First-principles data

Within MVS, AlHgAsSe [R3m, No. 160] is found to have a calculated band gap of 1.69 eV.
NbYO$_4$ [I4$_1$/amd, No. 141] was studied in r2SCANh, where its calculated smallest direct gap equals 5.471 eV. In experiments on NbYO4 (monoclinic fergusonite, C2/c), the band gap is 4.55 eV (powder, UV-vis diffuse reflectance).
La$_2$Na$_2$SeS$_3$ [Cm, No. 8] was studied in PBEsol+D3(BJ), where its energy of mixing from NaLaSe2 and NaLaS2 in the R-3m structure equals 2.837 meV/atom.
Within vdW-DF2, AcSBr [P4/nmm, No. 129] (uniaxially strained by +2.4% along [001], zero transverse strain) is found to have a calculated band gap of 3.07 eV.
SnSiGe2 [P3m1] (at 1.5 GPa) was studied in PET-MAD-S 1.6 (machine-learned potential), where its volume equals 24.5 Å³/atom.
SrO$_2$ [C2/c, No. 15] was studied in HSE06+BSE, where its binding energy of the lowest direct exciton equals 2.974 eV and its energy of the lowest bright exciton equals 4.428 eV.
Ag$_8$Pt [I4/mmm, No. 139] was studied in EAM (force field), where its elastic constant C44 equals 54.23 GPa, its Poisson's ratio (Hill average) equals 0.350, its longitudinal speed of sound in a polycrystal equals 3.569 km/s, its transverse speed of sound in a polycrystal equals 1.715 km/s and its elastic Debye temperature equals 225.3 K.
Within r2SCAN+rVV10, GaS [R3m] (remark: doubtful: it includes the strain energy of another functional's geometry) is found to have a formation energy of -0.82 eV/atom. Measurements on GaS (P63/mmc) find a formation enthalpy of -46.4 kcal/mol, or -1.01 eV/atom (298 K, combustion calorimetry).
ordered Mg$_{0.2}$Cd$_{0.8}$Se [R3m, No. 160] (under biaxial strain of -1.2% in the (0001) plane) was studied in r2SCAN meta-GGA, where its energy relative to the unstrained cell equals 2.204 meV/atom and its mean in-plane stress, positive in tension equals -1.048 GPa.
Ga$_2$Au$_2$TeSe$_3$ [C2, No. 5] was studied in PET-OMat-S (machine-learned potential), where its highest zone-centre vibration of the computed cell equals 218.5 cm⁻¹.
Ni$_2$PtPdGeSi [P4mm, No. 99] (-0.8% [110] uniaxial strain) was studied in r2SCAN+rVV10, where its density of states within about 0.2 eV of the Fermi level equals 0.164 states/eV per atom, its energy relative to the unstrained cell equals 0.637 meV/atom and its uniaxial stress, positive in tension equals -1.998 GPa.
Within DFT (PBEsol), RuWNbC [P$\bar{6}$m2, No. 187] is found to have a lowest optical phonon at the zone centre (negative if imaginary) of 52.45 cm⁻¹, a resistivity from phonons at 300 K (in the basal plane) of 29.06 μΩ cm, a resistivity from phonons at 300 K (along c) of 51.66 μΩ cm, an electron-phonon coupling constant λ of 0.664 and an electrons' mean free path at 300 K of 3.116 nm.
Within PET-OMAD-S (machine-learned potential), CuPdYMg [F$\bar{4}$3m, No. 216] is found to have a shear modulus (Hill average) of 23.33 GPa, a Young's modulus (Hill average) of 64.01 GPa, an elastic constant C11 of 114.0 GPa, an elastic constant C12 of 68.04 GPa, an elastic constant C44 of 23.58 GPa and a Poisson's ratio (Hill average) of 0.372.
Within LDA (VWN), Ag2Cu3 [R-3m] is found to have a density of states within about 0.2 eV of the Fermi level of 0.279 states/eV per atom.
linzhiite (FeSi$_2$) (uniaxially strained by +2% along [001], zero transverse strain) was studied in PET-OMat-S (machine-learned potential), where its lowest optical phonon at the zone centre (negative if imaginary) equals 207.9 cm⁻¹.
PtRhZr [P6$_3$/mmc, No. 194] was studied in DFT (PBEsol), where its density of states within about 0.2 eV of the Fermi level equals 0.603 states/eV per atom, its shear modulus (Hill average) equals 54.26 GPa, its Young's modulus (Hill average) equals 150.3 GPa, its elastic constant C11 equals 326.6 GPa, its elastic constant C12 equals 201.9 GPa and its elastic constant C13 equals 128.8 GPa.